According to optPBE-vdW, paramontroseite VO2 (Pnma) (-2% biaxial strain parallel to (001)) has a net magnetic moment of 0.33 μB per atom.

Measurements on CdNi (Fd-3m) find a volume of 15.39 Å³/atom (diffraction). At the SevenNet-0 (machine-learned potential) level, CdNi (Pnma) shows a volume of 15.3 Å³ per atom.

Experimentally, unstrained WCuO4 (P-1) has a band gap of 2.25 eV. According to PBEsol, monoclinic wolframite-type WCuO4 (biaxially strained by +3% in the (010) plane, cell otherwise fixed) (remark: not the ground state) has a calculated band gap of 0.00 eV.

Experiment gives Sb2Te3 (rhombohedral, R-3m) a band gap of 0.3 eV. At the B3LYP level, Sb2Te3 (P-3m1) (remark: doubtful: the step to a band edge, which was taken from another method's bands, may not hold here) shows a calculated band gap of 1.08 eV.

According to PBEsol, BiSb3O6 (Pc) has a longitudinal speed of sound in a polycrystal of 3.056 km/s, a transverse speed of sound in a polycrystal of 1.936 km/s and an elastic Debye temperature of 247.8 K.

According to PBEsol, ZnCuPt2 (P4/mmm) has a formation energy of -0.36 eV per atom.

According to r2SCAN+D3(BJ), MgBaS2O8 (P-3m1) has a calculated band gap of 6.47 eV.

According to DD-RSH-CAM, ordered Sr0.25Ca0.75S (R-3m) has a calculated band gap of 4.16 eV.

At the rVV10 level, Sr3GeO5 (P-43m) shows a calculated smallest direct gap of 1.922 eV.

According to PBEsol+DMFT, ZnMoN2 (P63mc) (+1% biaxial strain in the (10-10) plane) has a largest lasting moment of a d shell in the paramagnet of 0.031 μB and a largest instantaneous moment of a d shell of 1.660 μB.

At the HSE06 level, CuPt2Co (P4/mmm) shows a lowest optical phonon at the zone centre (negative if imaginary) of 72.68 cm⁻¹.

According to HLE17, Ac2SeSBr2 (P-4m2) has a mean electron effective mass of 0.82 electron masses.